DFT results

compound & symmetry & system & functional & remark & result & measured \\
\hline
SnPtS₂Se₂ & Pm & two-dimensional crystal, 2 layers thick & DFT (LDA) & doubtful: the k-points may have missed a band edge, or a crossing of bands & electron affinity 4.65 eV & - \\
ScGe & Cmcm & (110) surface, 11.1 Å film & DFT (LDA) & - & work function 2.33 eV & - \\
MoSSe & C2/m & - & HSE06@PBE & - & calculated band gap 1.20 eV & MoSSe (P3m1): optical gap = 1.68 eV (film, 1 layer, photoluminescence) \\
Mg₅ZnS₆ & P31m & - & DFT-PBEsol & - & density 2.390 g/cm³; mean distance to the nearest neighbour 2.394 Å; lattice constant a 6.899 Å; lattice constant c 6.392 Å; mean distance from Zn to its 4 nearest neighbours 2.338 Å; mean distance from Mg to its 4 nearest neighbours 2.444 Å & - \\
ScPb2TaO6 & Amm2 & neutral Pb vacancy, 30-atom cell & DFT-PBEsol & - & mean outward shift of the defect site's first shell of neighbours 0.243 Å; largest shift of a host atom 0.647 Å & - \\
zinc-blende Si₀.₅Ge₀.₅ & - & - & DFT (r2SCAN) & - & bulk modulus 84 GPa & - \\
AlAs (aluminum arsenide) & Imm2 & neutral native Al interstitial, (110)-oriented, in-plane biaxial strain of -1.6%, supercell size 32 atoms & DFT-PBE & - & calculated widest gap near the Fermi level 0.752 eV; calculated gap between filled and empty levels 0.000 eV & undoped AlAs (zincblende, F-43m): band gap = 2.15 eV (300 K, indirect, excitonic gap, photoluminescence) \\
ordered Co₂Hf₀.₅Zr₀.₅Si₂ & Cmmm & - & SevenNet-0 (machine-learned potential) & - & formation energy -0.81 eV per atom & - \\
ordered Mo₀.₂₅W₀.₇₅GeSi & I4mm & - & PET-OMat-S (machine-learned potential) & - & volume 14.5 Å³ per atom & - \\
BN (boron nitride) & P6̄m2 & neutral N monovacancy (site 2 of 2), 36-atom host supercell & DFT (r2SCAN) & - & net spin moment of the cell 1 μB; largest spin moment on one atom 0.045 μB & - \\
CuPt-type Ga₀.₅In₀.₅As(112̄0) & - & t_film = 4.2 Å & DFT (r2SCAN) & - & electron affinity 3.52 eV & - \\
MgZnO2 & R-3m & neutral Mg-on-Zn antisite, 28-atom cell, from the pure elements & vdW-DF-cx & doubtful: it includes the strain energy of another functional's geometry & formation energy -2.74 eV & - \\